- tetragonal K$_{2}$O (P4$_{2}$/mnm): OFR2 average volume per atom 25.2 Å³/atom [measured: K2O (Fm-3m): volume = 22.22 Å³/atom (diffraction)]
- tetragonal AgTlSe (P4/nmm): LDA average volume per atom 23.1 Å³/atom [measured: AgTlSe (Pnma): volume = 25.11 Å³/atom (diffraction)]
- MgZnSn2O6 (R3): PBEsol average volume per atom 11.4 Å³/atom
- cubic RhPt$_{3}$ (Pm-3m), at 6 GPa: PET-OMAD-S (machine-learned potential) average volume per atom 14.3 Å³/atom
- trigonal ZnMg$_{5}$Te$_{6}$ (P-31m): PBEsol average volume per atom 25.3 Å³/atom
- monoclinic CuTa$_{2}$ (P2$_{1}$/m): HISS average volume per atom 16.1 Å³/atom
- Co5Pd (P-3m1): PBEsol average volume per atom 11.3 Å³/atom
- orthorhombic BiAuOSe (Cmme): LDA average volume per atom 18.9 Å³/atom
- tetragonal CuAg$_{2}$Mg (I4/mmm): r2SCAN+SOC average volume per atom 16.0 Å³/atom
- trigonal ordered VTe$_{0.5}$Se$_{1.5}$ (P-3m1): r2SCAN+D3(BJ) average volume per atom 21.8 Å³/atom
- hexagonal Sn$_{5}$Si (P-62m): rev-vdW-DF2 average volume per atom 27.2 Å³/atom
- orthorhombic Mg$_{3}$Ca$_{3}$Ge$_{2}$O$_{2}$ (Fmm2): SG4 average volume per atom 17.8 Å³/atom
- TaTi3S4Se4 (P3m1): GFN1-xTB (tight binding) (remark: doubtful: it relaxed to a cell whose proportions differ from the given one's by over 8%) average volume per atom 18.0 Å³/atom
- orthorhombic GaLaTeSe (Pmc2$_{1}$): PBEsol average volume per atom 25.8 Å³/atom
- monoclinic GaIn$_{2}$NaCl$_{4}$ (P2/m): MACE-MPA-0 (machine-learned potential) average volume per atom 30.1 Å³/atom
- hexagonal NaGeAs (P6$_{3}$mc): PET-OMAD-S (machine-learned potential) average volume per atom 23.2 Å³/atom
- orthorhombic Ti$_{2}$Ba$_{3}$O$_{7}$ (Fmm2), at 2.5 GPa: PBEsol average volume per atom 13.7 Å³/atom
- hexagonal Ag$_{5}$Rb (P6/mmm): r2SCAN average volume per atom 22.5 Å³/atom
- rhombohedral ordered InP$_{0.4}$As$_{0.4}$Sb$_{0.2}$ (R3m): PET-MAD-S 1.6 (machine-learned potential) average volume per atom 28.5 Å³/atom
- rhombohedral BiGaCdSe (R3m): PET-OMat-S (machine-learned potential) average volume per atom 32.0 Å³/atom
- rhombohedral GaRe$_{2}$C (R3m): r2SCAN+rVV10 average volume per atom 12.4 Å³/atom
- MgZnO2 (R-3m): PBEsol average volume per atom 9.5 Å³/atom
- chalcostibite CuSbS$_{2}$, +1.2% uniaxial strain along [100]: r2SCAN average volume per atom 21.1 Å³/atom [measured: unstrained CuSbS2 (Pnma): volume = 20.69 Å³/atom (diffraction)]
- hexagonal ZnIrLa (P-6m2): PET-MAD-S 1.6 (machine-learned potential) average volume per atom 21.7 Å³/atom